ScBiSb$_2$S$_3$Te$_3$ (Pm) by rev-vdW-DF2 -> reflectance at 589 nm 57.91 %, refractive index at 589 nm 5.196, extinction coefficient at 589 nm 3.315, refractive index at 193 nm 1.078, extinction coefficient at 193 nm 1.467
Ti$_4$Al$_3$ (P6/mmm), under uniaxial strain of -1% in the [11-20] direction by vdW-DF-C09 -> density of states within about 0.2 eV of the Fermi level 0.582 states/eV per atom
GeSi$_7$ (Cm), (010)-plane biaxial strain: +1.6%, cell clamped out of plane by DFT-PBEsol -> hole mass (harmonic mean over directions) 0.197 m_e, energy relative to the unstrained cell 7.050 meV/atom, mean in-plane stress, positive in tension 3.364 GPa
Ti$_5$Ge$_3$O (P6$_3$/mcm) by MACE-MPA-0 (machine-learned potential) -> elastic constant C44 82.87 GPa, Poisson's ratio (Hill average) 0.289, longitudinal speed of sound in a polycrystal 6.767 km/s, transverse speed of sound in a polycrystal 3.687 km/s, elastic Debye temperature 502.6 K
niobium gallium carbide MAX phase (P6$_3$/mmc), under uniaxial strain of +0.5% in the [0001] direction by DFT (r2SCAN) -> density of states within about 0.2 eV of the Fermi level 0.416 states/eV per atom, energy relative to the unstrained cell 0.199 meV/atom, uniaxial stress, positive in tension 1.004 GPa
trigonal Cs2CeBr6 (P-3m1, no. 164), cell parameters taken from Cs2CeCl6 by SG4 -> shear modulus (Hill average) 9.56 GPa, Young's modulus (Hill average) 24.97 GPa, elastic constant C11 37.48 GPa, elastic constant C12 15.78 GPa, elastic constant C13 13.09 GPa
SrHfTeO$_6$ (P312) by SevenNet-l3i5 (machine-learned potential) -> volume 15.2 Å³/atom
Chevrel-phase Mo$_3$S$_4$ by non-SCC DFTB+LJ (tight binding) (remark: doubtful: it relaxed to a cell whose proportions differ from the given one's by over 8%) -> volume 21.6 Å³/atom; vs experimental value: volume 18.99 Å³/atom (diffraction)
CoPt$_3$Al$_2$ (P4mm) by optB88-vdW -> density of states within about 0.2 eV of the Fermi level 0.679 states/eV per atom
V$_6$WMo (P4/mmm) by WC -> density of states within about 0.2 eV of the Fermi level 1.439 states/eV per atom
W$_5$Mo$_4$ (I4/mmm) by DFT (r2SCAN) -> density of states within about 0.2 eV of the Fermi level 0.454 states/eV per atom
Ca3PClBr2 (P4/mmm), on the lattice of Ca3AsClBr2 by optB88-vdW -> calculated smallest direct gap 1.720 eV
Sc$_2$Fe$_2$Al (Immm) by hybrid DFT (HSE06) -> density of states within about 0.2 eV of the Fermi level 0.511 states/eV per atom, spin polarisation near the Fermi level -13.85 %, largest spin moment on one atom 2.801 μB
cubic barium titanium oxide by DFT-PBEsol -> calculated band gap 1.82 eV; vs experimental value: band gap 3.41 eV (thermal gap from high-temperature equilibrium conductivity (above 600 C), conductivity minimum vs PO2)
In$_3$Al$_2$N$_5$ (R-3m) by WC -> volume 11.1 Å³/atom
TiSiC$_2$ (P6$_3$mc), shear strain of +2.4% between the [0001] and [11-20] directions by DFT (r2SCAN) -> calculated smallest direct gap 1.296 eV
TaMoPt$_8$ (Cmmm) by DFT-PBEsol -> energy of formation -0.31 eV/atom
HfPd$_2$In (P4/mmm) by AM05 -> density of states within about 0.2 eV of the Fermi level 0.503 states/eV per atom, mean Fermi velocity 4.277 10⁵ m/s
Ti$_8$Cr (I4/mmm) by DFT (r2SCAN) -> volume 16.5 Å³/atom
Cs2NaYbCl6 (Fm-3m) by DFT-PBEsol -> mean electron mass 1.14 m_e
TaRuCoGa (P-42m) by MACE-MPA-0 (machine-learned potential) -> energy of formation -0.41 eV/atom
GaAl$_2$BN$_4$ (P2/m) by SCAN -> calculated smallest direct gap 2.789 eV
Sr$_2$Pd$_3$CuBi$_4$ (P-4m2), under uniaxial strain of -2.4% in the [100] direction by HISS -> density of states within about 0.2 eV of the Fermi level 0.385 states/eV per atom, uniaxial stress, positive in tension -0.869 GPa
ScRuC2 (P4/nmm), on the lattice of ScFeC2 by DFT (r2SCAN) -> bulk modulus 337 GPa